Compound  Symmetry  System  Method  Remark  Mean atomic volume [A^3/atom]  expt.
cubic AlGa₃N₄  No. 215  -  PET-OMAD-S (machine-learned potential)  -  11.2  -
tetragonal Cs₃O₈Ta  No. 121  -  vdW-DF-cx  -  18.7  -
TiPO4  Cmcm  -  r2SCAN  -  10.7  volume 11.09 Å³/atom (diffraction)
high-temperature clinoenstatite (MgSiO3)  C2/c  -0.75% biaxial strain in the (001) plane  PET-OMat-S (machine-learned potential)  -  11.1  unstrained MgSiO3 (Pbca): volume 10.41 Å³/atom (diffraction)
tetragonal HfO₈SiZr₂  No. 115  -  PBE  -  11.0  -
rhombohedral Ca₂P  No. 166  -  PBE+D3(BJ)  -  32.8  -
monoclinic AsBi₄BrO₄  No. 12  under 0.5 GPa  PET-MAD-S 1.6+D3(BJ) (machine-learned potential)  -  18.8  -
rhombohedral LaO₆RuSr₂  No. 148  -  r2SCAN  not the ground state  14.8  -
cubic perovskite strontium titanate  -  +0.8% (001) biaxial strain  LDA  -  11.6  unstrained SrTiO3 (Pm-3m): volume 11.85 Å³/atom (diffraction)
zinc blende tin carbide  -  ε_[110] = +1.6%, uniaxial  PBEsol  -  16.1  -
smithsonite (ZnCO3)  R-3c  at 10 GPa  PBE  -  9.1  ZnCO3 (R-3c) at ambient pressure: volume 9.39 Å³/atom (diffraction)
orthorhombic ClCsFH  No. 46  -1.5% (010) biaxial strain  PBEsol  -  23.7  -
trigonal CdO₂Zn  No. 156  -1.5% (0001) biaxial strain  PBEsol  -  13.7  -
cubic calcium metaniobate (CaNb₂O₆)  No. 225  -  PBE  -  13.7  CaNb2O6 (Pbcn): volume 12.41 Å³/atom (diffraction)
rhombohedral BiGa₂P  No. 160  ε_[0001] = -1%, uniaxial  LDA  -  24.7  -
rock salt lead selenide  -  -  PBEsol  -  28.3  volume 28.71 Å³/atom (diffraction)